{"formula": "Zr6ON2", "sg": "Pnnm", "xc": "phonons alone in r2SCAN, at 300 K", "r2SCAN electron mean free path at room temperature, including any spin-orbit correction [nm]": 1.8, "intrinsic (phonon-limited) resistivity ρe-ph at room temperature (r²SCAN plus SOC correction, if any) [μΩ·cm]": 140.96}
{"formula": "MnNiAs", "sg": "Pnma", "xc": "r2SCAN", "magnetization M [μ_B/atom]": 1.3}
{"formula": "AcMn2O6", "sg": "P-31m", "xc": "Meep, on r2SCAN", "wire-grid extinction ratio (ER) at λ = 365 nm [dB]": 10.4, "transmission of the wire grid at 365 nm [%]": 80}
{"formula": "K3Cu3P2", "sg": "R-3m", "xc": "r2SCAN", "compression modulus [GPa]": 30}
{"formula": "MgV4O10", "sg": "P-1", "xc": "harmonic phonons (r2SCAN+U, with PBEsol+U's Born charges)", "lowest optical phonon frequency at Γ from r2SCAN+U (negative if imaginary) [1/cm]": 64, "max. phonon frequency at q = 0 (r2SCAN+U, without NAC) [1/cm]": 1010, "wavenumber of the softest cell-doubling mode from r²SCAN+U (negative when imaginary) [1/cm]": 23, "r2SCAN+U most negative phonon frequency (0 if no imaginary modes) [1/cm]": 0, "maximum phonon frequency ω_max calculated with r²SCAN+U [1/cm]": 1060, "⟨ωph⟩ (r2SCAN+U) [1/cm]": 408}
{"formula": "ZrTi3In2N2", "sg": "P3m1", "xc": "r2SCAN", "modulus of elasticity in shear [GPa]": 97, "tensile modulus [GPa]": 239}
{"formula": "TiMo3", "sg": "Immm", "case": "(010) surface", "xc": "r2SCAN", "specific surface energy [J/m²]": 2.8}
{"formula": "Ni5Al6", "sg": "P-3m1", "case": "spin-orbit: if heavy", "xc": "anisotropic Eliashberg theory in r2SCAN", "superconducting transition temperature from anisotropic Eliashberg theory in r2SCAN, including any correction for spin-orbit coupling [K]": 0.0}
{"formula": "CuHg2AlS4", "sg": "I-4", "xc": "B3LYP", "theoretical E_gap [eV]": 1.5}
{"formula": "TaNi2Rh", "sg": "I4/mmm", "xc": "r2SCAN+rVV10", "D_calc [g cm⁻³]": 13.05, "energy above the lowest-energy combination of other phases [meV per atom]": 47, "E_coh per atom [eV atom⁻¹]": 6.36, "total density of states (TDOS) at EF [per eV per atom]": 0.50}
{"formula": "RbBiTe2", "sg": "R-3m", "case": "(10-14) face", "xc": "r2SCAN+rVV10", "specific surface energy [J/m²]": 0.3}
{"formula": "Sc2AgSi2", "sg": "P4/mbm", "xc": "r2SCAN+rVV10, from the optical spectrum", "plasma frequency of the Drude term [eV]": 3.68}
{"formula": "wolframite-type ScNbO4", "sg": "P2/c", "xc": "QSGW", "lowest direct quasiparticle bandgap at the QSGW level [eV]": 6.68, "experiment": "band gap 4.8 eV (monoclinic wolframite-type, powder, UV-vis diffuse reflectance)"}
{"formula": "cubic AlSb", "xc": "r2SCAN", "lattice thermal conductivity along the most conductive direction at room temperature (BTE, r2SCAN) [W/mK]": 61.27, "r2SCAN gain in phonon thermal conductivity at room temperature with all elements monoisotopic [%]": 5.76}
{"formula": "Sr3Cu2Si3", "sg": "Cmcm", "xc": "r2SCAN", "heat of formation [eV atom⁻¹]": -0.4}
{"formula": "Li5MgIn2", "sg": "R-3m", "xc": "r2SCAN", "heat of formation [eV atom⁻¹]": -0.3}
{"formula": "BaNi5Sb3", "sg": "Cmcm", "xc": "Meep, on r2SCAN", "wire-grid extinction ratio (ER) at λ = 365 nm [dB]": 15.9, "transmission of the wire grid at 365 nm [%]": 66}
{"formula": "sulvanite Cu3NbSe4", "sg": "P-43m", "xc": "HSE06", "magnetization M [μ_B/atom]": 0.0}
{"formula": "KMnCl3", "sg": "Pnma", "xc": "r2SCAN with the gap of HSE06, with independent particles", "extinction coefficient κ of the film at a wavelength of 365 nm": 0.00, "n_film(365 nm)": 1.76}
{"formula": "Ag3In(PO4)2", "sg": "C2/m", "xc": "r2SCAN+rVV10", "magnetization M [μ_B/atom]": 0.0}
{"formula": "Zr3In2Al", "sg": "P4/mmm", "xc": "r2SCAN", "mean atomic volume [Å3/atom]": 21}
{"formula": "Y4ZnS3", "sg": "I4/mmm", "xc": "r2SCAN with the coupling to phonons", "Sommerfeld coefficient γ (r2SCAN, SOC-corrected where applicable) [mJ/(mol K²)]": 6.56}
{"formula": "Hf2MoTl", "sg": "P4/mmm", "xc": "r2SCAN", "magnetization M [μ_B/atom]": 0.0}
{"formula": "TiW", "sg": "Fd-3m", "xc": "r2SCAN", "heat of formation [eV atom⁻¹]": 0.0}